Simulation summary

We ran MACE-MPA-0 (machine-learned potential) on In$_3$PAsBi in Imm2 and found that its bulk modulus K is 49 GPa.
We ran PBE on In$_2$O$_2$Te in I4/mmm and found that its cell volume per atom is 18.2 Å³ per atom.
We ran PBEsol on CaPbSn2O6 in P4/mmm (at 20 GPa) and found that its cell volume per atom is 12.0 Å³ per atom.
When cubic perovskite CsSrF$_3$ is calculated with HSE06@PBE, the calculated lowest direct band-gap energy E$_{dir}$ is 8.523 eV.
We ran PBE on NaTl-type LiZn and found that its crystal density is 4.085 g/cm^3, its mean NN distance is 2.673 Å, its cell length a is 6.172 Å and its Zn-site bond length averaged over the 8 nearest neighbours is 2.673 Å. In the lab, LiZn (Fd-3m) shows a = 6.221 Å (NaTl type (B32)).
We ran r2SCAN on Mg$_2$Cd$_3$ZnTe$_6$ in C222 and found that its cell length a is 6.457 Å, its unit-cell parameter b is 19.37 Å, its c-axis length is 6.436 Å, its crystal density is 5.020 g/cm^3, its mean NN distance is 2.751 Å and its shortest Te–X distance (X in the first shell) is 2.669 Å.
When TiCoAgAl in P4mm is calculated with PBE, the crystal density is 6.850 g/cm^3, the mean NN distance is 2.579 Å, the cell length a is 2.874 Å, the c-axis length is 7.091 Å and the Ag-site bond length averaged over the 14 nearest neighbours is 2.982 Å.
We ran PBEsol on Sc$_2$In$_2$AlN$_5$ in C2/m and found that its cell volume per atom is 11.2 Å³ per atom.
When RhPb$_2$ in I4/mcm is calculated with LDA, the N(E) within ~0.2 eV of E$_F$ is 0.526 states/eV per atom.
When Nb8Co3Zn in C222 is calculated with PBE, the cell length a is 4.970 Å, the unit-cell parameter b is 8.852 Å and the c-axis length is 8.764 Å.
When Cd$_3$ZnS$_2$Se$_2$ in Cmm2 is calculated with PBEsol, the orientationally averaged effective hole mass (harmonic average) is 0.226 m0.
We ran HSE06@PBE on Ge$_8$SSe$_7$ in Pm (+3% biaxial strain parallel to (001)) and found that its calculated lowest direct band-gap energy E$_{dir}$ is 1.471 eV.
We ran LDA on Y$_2$Sc$_5$InN$_8$ in C222 and found that its calculated band gap is 0.32 eV.
We ran PBEsol on HfSiC2 in P63mc and found that its orientationally averaged effective hole mass (harmonic average) is 0.385 m0, its polycrystalline shear modulus in the Voigt-Reuss-Hill approximation is 56.28 GPa, its Young's modulus (Voigt–Reuss–Hill average) is 152.4 GPa, its stiffness matrix element C11 is 291.5 GPa and its stiffness matrix element C12 is 102.0 GPa.
When Sc2Cr17C2 in C2/m is calculated with PBE, the cell volume per atom is 12.4 Å³ per atom.
We ran PBE on a sheet of Hg2CrO4 (remark: doubtful) and found that its mean NN distance is 1.787 Å, its thickness excluding van der Waals radii is 6.085 Å, its cell length a is 5.341 Å and its unit-cell parameter b is 6.519 Å.
We ran r2SCAN on K$_2$Mn$_3$HfF$_{12}$ in R$\bar{3}$m and found that its total magnetic moment per atom is 0.28 μ_B/atom.
We ran PET-OMat-S (machine-learned potential) on LiCaGa in P$\bar{6}$m2 (-2.4% (0001) biaxial strain, out-of-plane dimension fixed) and found that its E$_{strain}$ is 6.906 meV atom⁻¹ and its direction-averaged in-plane stress σ$_{ip}$ (positive for tension) is -2.033 GPa.
We ran PBEsol on NbP in I4$_1$md (-0.5% biaxial strain parallel to (001)) (remark: without LO-TO splitting) and found that its highest Γ-point phonon frequency is 392 cm⁻¹. Experimentally, unstrained NbP (I41md) has a highest zone-centre phonon of 391 cm⁻¹ (single crystal, Raman at room temperature).
We ran r2SCAN on MnAl in Pm$\bar{3}$m (sheared by +1.5% between the [110] and [001] axes) and found that its N(E) within ~0.2 eV of E$_F$ is 0.508 states/eV per atom, its ⟨v$_F$⟩ is 5.491 10⁵ m/s, its spin polarization P close to the Fermi level is -42.44 % and its maximum atom-resolved spin moment is 3.359 μB. When unstrained MnAl (τ, P4/mmm) is measured, the ordered moment is 1.94 μB (for Mn).
We ran PBE0@PBE on GaAlPAs in Pmm2 (uniaxial [010] strain of -0.8%) and found that its calculated lowest direct band-gap energy E$_{dir}$ is 2.735 eV.
When TiNbMo$_2$ in P2/m is calculated with PBEsol, the crystal density is 8.705 g/cm^3, the mean NN distance is 2.701 Å, the cell length a is 2.797 Å, the unit-cell parameter b is 4.378 Å, the c-axis length is 5.252 Å and the lattice parameter β (conventional cell) is 99.26 °.
When ScTaO$_4$ in P2$_1$ (+3% biaxial strain parallel to (100)) is calculated with PBEsol, the electron effective mass is 1.55 m0.
When ScLuIn2O6 in I-42m is calculated with PBEsol, the orientationally averaged effective hole mass (harmonic average) is 0.785 m0.
We ran PBE on MoSn$_2$ in P6$_2$22 and found that its calculated lowest direct band-gap energy E$_{dir}$ is 0.352 eV.
We ran PBEsol on ScCu2GaO4 in C2/m and found that its lowest Γ-point phonon frequency excluding acoustic modes (imaginary reported as negative) is 75.62 cm⁻¹, its ε$_∞$ (isotropic average) is 6.100 and its mean long-wavelength refractive index is 2.470.
When MgZn$_2$S$_3$ in Cm (chemically ordered, Cm) is calculated with PBEsol+D3(BJ) (remark: doubtful: it includes the strain energy of another functional's geometry), the formation energy from the elements is -1.07 eV/atom.
We ran r2SCAN on Ni$_3$In$_2$Sb$_2$ in Cm (-1.5% biaxial strain parallel to (010)) and found that its N(E) within ~0.2 eV of E$_F$ is 0.448 states/eV per atom.
We ran PBE on V6CoCu in P-6m2 and found that its cell length a is 5.202 Å, its c-axis length is 4.446 Å, its crystal density is 6.823 g/cm^3 and its mean NN distance is 2.576 Å.
When a sheet of MnCl$_2$ is calculated with PBE, the IP is 6.37 eV.
When Na$_2$LiNi$_3$O$_6$ in P$\bar{1}$ is calculated with RPBE, the N(E) within ~0.4 eV of E$_F$ is 0.299 states/eV per atom, the spin polarization P close to the Fermi level is 82.06 % and the maximum atom-resolved spin moment is 0.762 μB.
When GeSi$_4$C$_5$ in R3m (+3% (0001) biaxial strain, out-of-plane dimension fixed) is calculated with PET-OMat-S (machine-learned potential), the E$_{strain}$ is 30.90 meV atom⁻¹ and the direction-averaged in-plane stress σ$_{ip}$ (positive for tension) is 14.18 GPa.